According to revPBE, CuNiAl3 (P3m1) has a density of states within about 0.2 eV of the Fermi level of 0.203 states/eV per atom.
At the PBEsol level, Hf2RuNiSi2 (R-3m) (at 1.5 GPa) shows a density of states within about 0.2 eV of the Fermi level of 0.275 states/eV per atom.
According to LDA, Mn2S3 (R-3c) (remark: not the ground state; doubtful) has a density of states within about 0.2 eV of the Fermi level of 0.446 states/eV per atom and a spin polarisation near the Fermi level of -72.50 %.
At the rSCAN level, Pb (I41/amd) shows a density of states within about 0.2 eV of the Fermi level of 0.564 states/eV per atom and a mean Fermi velocity of 12.56 10⁵ m/s.
According to rSCAN, CoNi2Si6 (P-3m1) has a density of states within about 0.2 eV of the Fermi level of 0.163 states/eV per atom.
At the PBE level, Ru3Co2Ga5 (R-3m) (+1.5% biaxial strain in the (0001) plane) (remark: doubtful) shows a density of states within about 0.2 eV of the Fermi level of 0.598 states/eV per atom.
At the r2SCAN+D3(BJ) level, Ga2NP (R-3m) shows a density of states within about 0.2 eV of the Fermi level of 0.247 states/eV per atom and a mean Fermi velocity of 9.296 10⁵ m/s.
According to WC, rock-salt ZrN (Fm-3m) has a density of states within about 0.2 eV of the Fermi level of 0.328 states/eV per atom and a mean Fermi velocity of 10.38 10⁵ m/s.
At the r2SCAN+rVV10 level, B1-MoN (Fm-3m) shows a density of states within about 0.2 eV of the Fermi level of 0.824 states/eV per atom and a mean Fermi velocity of 6.153 10⁵ m/s.
At the PBEsol level, MnP-type NiSi (Pnma) ((001)-plane biaxial strain: +2.4%, cell clamped out of plane) shows a density of states within about 0.2 eV of the Fermi level of 0.268 states/eV per atom, an energy relative to the unstrained cell of 17.44 meV/atom and a mean in-plane stress, positive in tension of 9.424 GPa.
According to PBE, CdCu3S2Se2 (P3m1) (pressure: 8 GPa) has a density of states within about 0.2 eV of the Fermi level of 0.647 states/eV per atom, a shear modulus (Hill average) of 8.17 GPa, a Young's modulus (Hill average) of 23.88 GPa, an elastic constant C11 of 106.0 GPa, an elastic constant C12 of 97.22 GPa and an elastic constant C13 of 88.86 GPa.
According to SCAN, NaCl-type LaTe has a density of states within about 0.2 eV of the Fermi level of 0.662 states/eV per atom and a mean Fermi velocity of 6.819 10⁵ m/s.
According to AM05, InLiSe (P4/mmm) has a density of states within about 0.2 eV of the Fermi level of 0.334 states/eV per atom, a mean Fermi velocity of 7.248 10⁵ m/s, a shear modulus (Hill average) of 13.70 GPa, a Young's modulus (Hill average) of 34.96 GPa, an elastic constant C11 of 51.76 GPa and an elastic constant C12 of 15.20 GPa.
According to LDA, rock-salt GaAs (Fm-3m) has a density of states within about 0.2 eV of the Fermi level of 0.533 states/eV per atom, a mean Fermi velocity of 9.754 10⁵ m/s, a shear modulus (Hill average) of 25.86 GPa, a Young's modulus (Hill average) of 70.65 GPa and an energy relative to the wurtzite structure of 259.9 meV/atom. As measured, GaAs (F-43m) has a shear modulus of 47 GPa (polycrystal, 298 K) and a Young's modulus of 123 GPa.
At the PBE level, Ni2AgCuAl2 (Amm2) ((001)-plane biaxial strain: +3.6%, cell clamped out of plane) shows a density of states within about 0.2 eV of the Fermi level of 0.411 states/eV per atom.
At the PBEsol level, NdMn2Si2 (I4/mmm) (uniaxially strained by +2% along [001], zero transverse strain) shows a density of states within about 0.2 eV of the Fermi level of 1.524 states/eV per atom, a spin polarisation near the Fermi level of 53.20 %, a largest spin moment on one atom of 2.873 μB, an energy relative to the unstrained cell of 3.028 meV/atom and a uniaxial stress, positive in tension of 3.341 GPa. Measurements on unstrained NdMn2Si2 (I4/mmm) find an ordered moment of 2.83 μB (for Nd, 1.6 K, neutron diffraction).
According to optB86b-vdW, ordered Hf0.75Ti0.25B (Cmmm) (pressure: 3 GPa) has a density of states within about 0.2 eV of the Fermi level of 0.520 states/eV per atom.
At the PBE level, NdNiO3 (Pm-3m) shows a density of states within about 0.2 eV of the Fermi level of 1.661 states/eV per atom, a spin polarisation near the Fermi level of 88.21 % and a largest spin moment on one atom of 2.860 μB. Experiment gives NdNiO3 (perovskite, Pnma) an ordered moment of 0.8 μB (for Nd, 0.2 K, small-moment Nd site).
According to PBE, W2MoN3 (P-6m2) (-3% uniaxial strain along [1-100], other dimensions held) has a density of states within about 0.2 eV of the Fermi level of 0.524 states/eV per atom, an energy relative to the unstrained cell of 19.10 meV/atom and a uniaxial stress, positive in tension of -20.94 GPa.
At the LAK level, InH2F (P4/mmm) (-0.75% uniaxial strain along [001]) shows a density of states within about 0.2 eV of the Fermi level of 0.044 states/eV per atom.
At the rVV10 level, Ga4S3Te3 (C2/m) (on the lattice of As4S3Te3) shows a density of states within about 0.2 eV of the Fermi level of 0.300 states/eV per atom.
According to revPBE+D3(BJ), Ba2InBi (Amm2) has a density of states within about 0.2 eV of the Fermi level of 0.620 states/eV per atom and a mean Fermi velocity of 3.130 10⁵ m/s.
At the LDA level, IrPt3Si4 (Pm) shows a density of states within about 0.2 eV of the Fermi level of 0.240 states/eV per atom.
According to AM05, VCSi (Fdd2) (pressure: 1.5 GPa) has a density of states within about 0.2 eV of the Fermi level of 0.539 states/eV per atom.
According to r2SCAN, RuCo (R-3m) (in the unit cell of RuIr) has a density of states within about 0.2 eV of the Fermi level of 0.943 states/eV per atom, a mean Fermi velocity of 4.360 10⁵ m/s, a spin polarisation near the Fermi level of 11.83 % and a largest spin moment on one atom of 2.079 μB.
At the PW91 level, LaGa2 (P6/mmm) (on the lattice of LaCu2) shows a density of states within about 0.2 eV of the Fermi level of 0.617 states/eV per atom and a mean Fermi velocity of 4.397 10⁵ m/s.
At the PW91 level, HfZrCu (I4mm) shows a density of states within about 0.2 eV of the Fermi level of 0.538 states/eV per atom and a mean Fermi velocity of 4.089 10⁵ m/s.
According to r2SCAN+SOC, AuGa3 (Amm2) has a density of states within about 0.2 eV of the Fermi level of 0.322 states/eV per atom and a mean Fermi velocity of 11.06 10⁵ m/s.
At the r2SCAN level, alpha-Al shows a density of states within about 0.2 eV of the Fermi level of 0.360 states/eV per atom.
At the r2SCAN level, Hf2NbTi2C5 (R3m) (-0.75% isotropic strain within the (0001) plane) shows a density of states within about 0.2 eV of the Fermi level of 0.213 states/eV per atom, an energy relative to the unstrained cell of 2.455 meV/atom and a mean in-plane stress, positive in tension of -4.559 GPa.
According to LDA, TaVSe5 (I4mm) (pressure: 4 GPa) has a density of states within about 0.2 eV of the Fermi level of 0.622 states/eV per atom.
At the WC level, HfTiW2Mo2 (Imm2) shows a density of states within about 0.2 eV of the Fermi level of 0.500 states/eV per atom.